Calculated properties

Crystal; Space group; Case; measured; Functional; Result
Pd₂EuP₂; I4/mmm, tetragonal; -; -; DFT (r2SCAN); net moment 0.00 μB per atom
Pt₂Lu₃K₃S₁₀; Cm, monoclinic; -; -; r2SCAN+rVV10; volume 25.0 Å³ per atom
Ru₂Th; P6₃/mmc, hexagonal; -; Ru2Th (Fd-3m): volume = 18.67 Å³/atom (diffraction); DFT-PBEsol; volume 18.1 Å³ per atom
Cr₂ScMn₃O₉; P6₃cm, hexagonal; -; -; DFT (r2SCAN); volume 10.3 Å³ per atom
Sb₂Te₂S; R3̄m, rhombohedral; -; -; hybrid DFT (HSE06); computed least direct gap 0.50 eV
VBF₅; I4̄, tetragonal; -; -; r2SCAN+U; energy of formation -3.02 eV per atom
MnHg₃S₂F₆; P3̄m1, trigonal; -; -; r2SCAN+rVV10; "density 6.55 g/cm³; energy above competing phases -1 meV/atom; cohesive energy 3.11 eV/atom"
Cr4GeS8; F-43m; -; -; DFT (r2SCAN); "largest atomic moment 2.71 μB; magnetisation 0.00 T; lead of parallel spins over the best other order -11 meV per magnetic atom"
IrFe; Pm3̄m, cubic; -; -; DFT (r2SCAN); volume 13.4 Å³ per atom
HgBa₂As₂; Ibam, orthorhombic; -; -; r2SCAN+rVV10; bulk modulus 42 GPa
MnGdSrO₄; I4mm, tetragonal; double counting: following, kelvin: 600; -; PBEsol+DMFT at 600 K, paramagnetic; "paramagnet's gap by DMFT 0.6 eV; paramagnet's largest lasting local moment along one axis by DMFT 3.8 μB; largest instantaneous local moment along one axis by DMFT 3.92 μB"
Ba2Bi2O5; P21/m; -; -; hybrid DFT (HSE06); net moment 0.00 μB per atom
CaNiC2; Cc; -; -; DFT-PBE; net moment 0.00 μB per atom
MgMn2O4; I41/amd; -; -; hybrid DFT (HSE06); computed least direct gap 3.33 eV
Nb₂Mn₂Ba₄O₁₁; Pm, monoclinic; -; -; r2SCAN+U; volume 15.4 Å³ per atom
Na2MgH4; Cmce; -; -; DFT (r2SCAN); volume 12.1 Å³ per atom
CoNiCa₂O₆; P2₁/c, monoclinic; -; -; DFT (r2SCAN); energy of formation -1.89 eV per atom
ordered Mg₀.₈Hg₀.₂S; C2/m, monoclinic; -; -; r2SCAN+rVV10; volume 18.9 Å³ per atom
Ti₆BaS₈; P6̄, hexagonal; -; -; DFT (r2SCAN); "density 4.22 g/cm³; energy above competing phases 38 meV/atom; cohesive energy 5.31 eV/atom; states at Fermi level 0.42 per eV per atom"
chalcopyrite MgGeP₂; -; -; -; r2SCAN+rVV10; energy of formation -0.39 eV per atom
Ca2Ni3Cu; R-3m; element: H; -; DFT (r2SCAN); mean binding energy of the H that fills it 0.51 eV
TlPrHgTe3; R3m; -; -; r2SCAN+rVV10; bulk modulus 36 GPa
BaRaSe₂; R3̄m, rhombohedral; -; -; r2SCANh; energy of formation -2.37 eV per atom
YCeCSe; R3m, rhombohedral; -; -; DFT-PBE; "shear modulus 58 GPa; Young's modulus 143 GPa"
TaI₂Cl₂; Immm, orthorhombic; -; -; evGW0 from r2SCAN; least direct gap by evGW0 2.49 eV
HgAg₂F₁₂; R3̄, rhombohedral; -; -; DFT-PBE; computed band gap 1.14 eV
GaMn₆TmGe₅; Cm, monoclinic; -; -; DFT (r2SCAN); energy of formation -0.28 eV per atom
GaMn₄LiAs₄; I4̄2m, tetragonal; -; -; DFT (r2SCAN); net moment 0.00 μB per atom
La2Fe17; R-3m; -; -; DFT (r2SCAN); energy of formation 0.08 eV per atom
AlLiNa₂F₆; R3̄, rhombohedral; -; -; DFT (r2SCAN); energy of formation -3.43 eV per atom
LuHfNbO6; Cc; -; -; hybrid DFT (HSE06); computed band gap 4.94 eV
SnLa₃S₃; C2, monoclinic; -; -; r2SCAN+rVV10; volume 25.9 Å³ per atom